First-principles data

PBE gives AuCu3-type ScPd3 a bulk modulus of 145 GPa.
PBE predicts that TaW4Ru3 in P4/mmm has an atomic volume of 16 Å³/atom.
PBE predicts that HfTiO4 in C2/m (C2/m chemical order, 75% hetero-pairs) has a ΔE relative to the C2/m ordered structure (25% unlike pairs) of -17.51 meV/atom.
PET-MAD-S 1.6 (machine-learned potential) gives Sc2In2AlGaN6 in Pm (+1% biaxial strain in the (010) plane, other dimensions held) an energy relative to the unstrained structure of 3.613 meV/atom and a mean in-plane stress (negative in compression) of 5.110 GPa.
MACE-MPA-0 (machine-learned potential) gives η-AuSn4 in Ccce an atomic volume of 26 Å³/atom. Measurements on AuSn4 (Aea2) find a volume of 24.84 Å³/atom (diffraction).
PBEsol gives Mg2Zn3O5 in Cm (+2.4% (001) biaxial strain, out-of-plane dimension fixed) an energy relative to the unstrained structure of 11.61 meV/atom and a mean in-plane stress (negative in compression) of 6.534 GPa.
LDA predicts that KRbSn2O3 in R-3m (biaxial ε∥ = +0.8%, (0001) plane) (remark: doubtful) has an ε(0) of 13.
PBE gives Ru3HgC in Pm-3m ([110] axis strained uniaxially by -1%) an atomic volume of 14 Å³/atom.
PET-OMat-S (machine-learned potential) predicts that CrMoN2 in P-3m1 ([1-100] axis strained uniaxially by +2.25%) has an atomic volume of 9 Å³/atom.
MACE-MPA-0 (machine-learned potential) predicts that rock-salt SnS in Fm-3m has an atomic volume of 25 Å³/atom. Experimentally, it has a volume of 24.39 Å³/atom (diffraction).
r2SCAN gives O3-KCrS2 (FM) a lattice parameter along the a axis of 3.648 Å, a unit-cell parameter c of 21.25 Å, a density ρ of 3.157 g/cm^3 and a nearest-neighbor distance averaged over all atoms of 2.617 Å. When KCrS2 (NaHF2 type, R-3m) is measured, a = 3.62, c = 21.16 Å (hexagonal axes).
r2SCAN gives VMoN2 in P-6m2 (biaxial ε∥ = -1%, (0001) plane) an atomic volume of 9 Å³/atom.
PBE predicts that Sr2ZrTiO6 in Amm2 has an atomic volume of 14 Å³/atom.
rVV10 predicts that 6R-PbI2 in R-3m has an atomic volume of 43 Å³/atom. In the lab, PbI2 (R-3m) shows a volume of 41.84 Å³/atom (diffraction).
PBEsol gives TaMnB2 in Amm2 (-0.75% biaxial strain in the (010) plane) a magnetic moment of 0.4 μB per atom.
PBE predicts that MnFe4B2P in I4/mcm has an atomic volume of 10 Å³/atom.